According to r2SCAN, Ba2GeO4 [I4/mmm] (+2% uniaxial strain along [001], other dimensions held) (remark: without LO-TO splitting) has a highest phonon wavenumber at q = 0 (without LO–TO splitting) of 515 1/cm. According to HSE06, Sc3Ir2Ag [Cmmm] (on the lattice of Sc3Ir2Cu) has a theoretical band gap of 0.0 eV. Experiment gives unstrained WSe2 (P63/mmc) a volume of 20.26 Å³/atom (diffraction). According to r2SCAN+D3(BJ), 2H-WSe<sub>2</sub> (+3% strain applied along the [11-20] axis) has a volume per atom of 21 Å^3/atom. At the SOGGA level, B1 ScS (-1.5% strain applied along the [001] axis) (remark: without LO-TO splitting) shows a highest phonon wavenumber at q = 0 (without LO–TO splitting) of 367 1/cm. According to PBEsol, InGa3PSb3 [P3m1] has an incompressibility of 52 GPa. At the HSE06 level, Mo2 Ta3 [I4/mmm] shows a N(E) within ~0.2 eV of E<sub>F</sub> of 0.792 states/eV per atom. At the HSE06+D3(BJ) level, Cd1 Cl1 Sb1 [P2<sub>1</sub>/m] (remark: doubtful: it relaxed to a cell whose proportions differ from the given one's by over 8%) shows a theoretical band gap of 0.8 eV. At the PBEsol+D3(BJ) level, Al1 Ga1 In2 P1 Sb3 [P1] (remark: doubtful: the gap is so narrow that the bands may be inverted) shows an orientationally averaged effective hole mass (harmonic average) of 0.050 mₑ. At the r2SCAN level, Al2 Bi1 La1 O6 [Imm2] (-1.5% strain applied along the [100] axis) shows an elastic strain energy of 2.464 meV per atom and an applied uniaxial stress (σ > 0 for tension) of -4.855 GPa. At the PBEsol+D3(BJ) level, As1 Mg2 P3 Sn2 [C2] shows a volume per atom of 25 Å^3/atom. At the r2SCAN level, C1 Hf2 N3 Ti2 [Pmmm] shows a theoretical band gap of 0.0 eV. According to PBEsol, Rb2MoCl4Br2 [I4/mmm] (on the lattice of Cs2MoCl4Br2) has a total magnetic moment per atom of 0.2 Bohr magnetons per atom. Experimentally, Bi2 Mg1 O6 (P42/mnm) has a band gap of 1.8 eV (powder, optical band gap). At the r2SCAN+D4 level, Bi2 Mg1 O6 [P-31m] shows a theoretical band gap of 0.7 eV. At the r2SCAN level, ordered In<sub>0.75</sub>Ga<sub>0.25</sub>P [P-4m2] shows a formation energy from the elements of -0.4 eV per atom. According to r2SCAN, CsRb3Se2 [P-4m2] has a volume per atom of 45 Å^3/atom. According to PBEsol, Pt1 Zn1 Zr1 [P-62m] has a N(E) within ~0.4 eV of E<sub>F</sub> of 0.630 states/eV per atom. At the HSE06+BSE level, titanite-type CaSi<sub>2</sub>O<sub>5</sub> [C2/c] shows a n<sub>BSE</sub>(589 nm) of 1.765. Experimentally, Ag2ZnGeS4 (tetragonal, I-42m) has a band gap of 2.5 eV. At the DD-r2SCANH level, kesterite Ag₂ZnGeS₄ [I4̄, No. 82] shows a theoretical minimum direct energy gap of 2.458 eV. At the PBEsol level, B2 Ga2 N3 Sb1 [R3m] shows a N(E) within ~0.2 eV of E<sub>F</sub> of 0.126 states/eV per atom. According to PET-MAD-S 1.6 (machine-learned potential), Au1 Cu1 In2 [Amm2] (remark: doubtful: it relaxed to a cell whose proportions differ from the given one's by over 8%) has a volume per atom of 19 Å^3/atom. At the HSEsol level, As1 Ga1 In2 Sb2 [P3m1] ((0001)-plane biaxial strain: -1.5%) shows a theoretical band gap of 0.0 eV. At the PBEsol level, Fe2 Mn2 Pd1 Pt1 [P2/m] (using the Mn<sub>2</sub>Fe<sub>2</sub>PdNi cell parameters) (remark: doubtful) shows a lowest q = 0 optical phonon frequency ν<sub>opt</sub> (minus sign if imaginary) of 108.7 1/cm. According to HSE12s+SOC, Al1 Au1 Ni1 Zr1 [P-3m1] has a theoretical band gap of 0.0 eV. At the HSE06 level, Al1 Co3 Sc2 [R-3m] (remark: doubtful: it relaxed to a cell whose proportions differ from the given one's by over 8%) shows a volume per atom of 14 Å^3/atom.